Simulation summary

When monoclinic Al₃AsGaP₃ (Pm, monoclinic) is calculated with GFN1-xTB (tight binding), the volume is 21.7 Å³/atom. When tetragonal Ge₂V (I4/mmm, tetragonal) is calculated with DFT (LDA) (remark: without LO-TO splitting), the ω_max(Γ) is 249 cm^-1. When MoNbCSn (P-3m1) is calculated with DFT-PBEsol, the heat of formation is -0.30 eV atom⁻¹. We ran rev-vdW-DF2 on monoclinic CdCo₆In₂Sc₃ (C2/m, monoclinic) (remark: doubtful: it includes the strain energy of another functional's geometry) and found that its heat of formation is -0.18 eV atom⁻¹. When GaSb (Fm-3m) is calculated with DFT-r2SCAN (remark: without LO-TO splitting), the ω_max(Γ) is 113 cm^-1. In the lab, GaSb (F-43m) shows a highest zone-centre phonon of 226 cm⁻¹ (by Raman scattering, on a bulk sample). We ran DFT-r2SCAN on CsNaSn2Sb2 (P-3m1) and found that its volume is 35.9 Å³/atom. We ran r2SCAN+D3(BJ) on monoclinic Cu₂KNaSeTe (C2/m, monoclinic) and found that its computed band gap Eg is 0.82 eV. We ran DFT-r2SCAN on CoMn (P4/mmm) and found that its lattice parameter a is 2.490 Å, its lattice constant c is 3.895 Å, its crystallographic density Dx is 7.829 g/cm³ and its average nearest-neighbor distance ⟨dNN⟩ is 2.490 Å. We ran DFT-PBEsol on trigonal BGa₂P₃ (P3m1, trigonal) and found that its harmonic mean of the directional hole effective masses is 0.240 m_0, its GH is 65.54 GPa, its polycrystalline Young's modulus (Hill) is 161.5 GPa, its single-crystal elastic constant C11 is 183.3 GPa and its single-crystal elastic constant C12 is 54.04 GPa. We ran DFT-HSE06 on cubic F₆InMg (Fm3̄m, cubic) and found that its bulk modulus B0 is 71 GPa. We ran CHGNet 0.3.0 (machine-learned potential) on orthorhombic B₄Co₂LaRu₂Y (C222, orthorhombic) (uniaxial strain ε = +0.75% along [100]) and found that its energy relative to the unstrained structure is 0.275 meV atom⁻¹ and its stress along the uniaxial loading direction (positive for tension) is 0.852 GPa. When rhombohedral IrLa₆O₁₂ (R3̄, rhombohedral) (uniaxial strain ε = +2.4% along [0001]) is calculated with DFT-HSE06, the maximum spin magnetic moment on a single atom is 1.494 Bohr magnetons, the energy relative to the unstrained structure is 4.007 meV atom⁻¹ and the stress along the uniaxial loading direction (positive for tension) is 3.233 GPa. When tetragonal MgRhZr₂ (P4mm, tetragonal) (ε = +1.5% along [110], all other strain components zero) is calculated with DFT-r2SCAN, the average nearest-neighbor distance ⟨dNN⟩ is 2.848 Å, the d_min(Zr–first shell) is 2.742 Å and the longest Zr bond length in the first coordination shell is 3.845 Å. When tetragonal Ba₄Hf₃O₁₀ (I4/mmm, tetragonal) ([100]–[001] shear strain: +2.25%) is calculated with DFT-r2SCAN (remark: without LO-TO splitting), the ω_max(Γ) is 709 cm^-1. We ran DFT (LDA) on ZrV4W (F-43m) (at 3 GPa) and found that its volume is 14.3 Å³/atom. When tetragonal FeO₂ (P4₂nm, tetragonal) (ε = +1.6% along [100], all other strain components zero) is calculated with PBE0, the computed band gap Eg is 1.84 eV. We ran PBEsol on HSE06 bands+SOC on trigonal Ge₂Si (P3̄m1, trigonal) (under biaxial strain of +1.5% in the (0001) plane) and found that its 300 K electron mobility, perpendicular to the plane of strain is 240.8 cm²/Vs. When orthorhombic Mn₂OsSi (Pmmm, orthorhombic) is calculated with DFT (LDA), the magnetization M is 0.52 Bohr magnetons per atom. When L11 AgPd (R3̄m, rhombohedral) is calculated with DFT-PBEsol, the electron-phonon resistivity at 300 K is 2.7 micro-ohm cm. We ran r2SCAN50+SOC on BeCd3SeTe3 (P3m1) and found that its computed band gap Eg is 3.34 eV. When monoclinic B₄Nb₃Ta (Cm, monoclinic) is calculated with r2SCAN+SOC, the electronic DOS in a window of about ±0.2 eV centered on the Fermi energy is 0.236 states/eV per atom. When rhombohedral CuNiSn₄ (R3̄m, rhombohedral) is calculated with DFT-r2SCAN, the volume is 21.0 Å³/atom. We ran MACE-MPA-0 (machine-learned potential) on tetragonal CaScSe₂ (P4/mmm, tetragonal) and found that its GH is 38.07 GPa, its polycrystalline Young's modulus (Hill) is 94.03 GPa, its single-crystal elastic constant C11 is 106.5 GPa, its single-crystal elastic constant C12 is 54.22 GPa, its single-crystal elastic constant C13 is 18.86 GPa and its single-crystal elastic constant C33 is 135.8 GPa. We ran N12-SX on monoclinic H₂PbRb (C2, monoclinic) and found that its effective mass of electrons is 0.36 m_0. We ran DFT-r2SCAN on rhombohedral AlInPSb (R3m, rhombohedral) (ε = +2.4% along [11̄00], all other strain components zero) (remark: without LO-TO splitting) and found that its ω_max(Γ) is 418 cm^-1. We ran DFT-PBEsol on MoAgPt (I4mm) and found that its bulk modulus B0 is 210 GPa. When tetragonal Si₇Sn₃ (I4̄m2, tetragonal) (uniaxial strain ε = +1.5% along [110]) is calculated with DFT-r2SCAN (remark: doubtful: the average over energy may be far from the value at the Fermi level itself, and can even change the other way), the electronic DOS in a window of about ±0.2 eV centered on the Fermi energy is 0.119 states/eV per atom. When trigonal Be₂CdTe₄Zn (P3m1, trigonal) is calculated with r2SCAN+D3(BJ), the effective mass of electrons is 0.37 m_0. We ran DFT-PBEsol on orthorhombic B₂Co₂Sc (Fddd, orthorhombic) (remark: doubtful: it relaxed to a cell whose proportions differ from the given one's by over 8%) and found that its wavenumber of the lowest-lying optical phonon at the Brillouin zone centre (negative if imaginary) is -118.1 cm^-1. When orthorhombic AlCa₂Si (Cmcm, orthorhombic) is calculated with DFT-HSE06, the computed band gap Eg is 0.00 eV. We ran DFT-r2SCAN on rhombohedral Al₂As₇In₅ (R3m, rhombohedral) and found that its harmonic mean of the directional hole effective masses is 0.110 m_0. We ran DFT (LDA) on cubic AsBa₂LuO₆ (Fm3̄m, cubic) (remark: doubtful) and found that its harmonic mean of the directional hole effective masses is 1.629 m_0.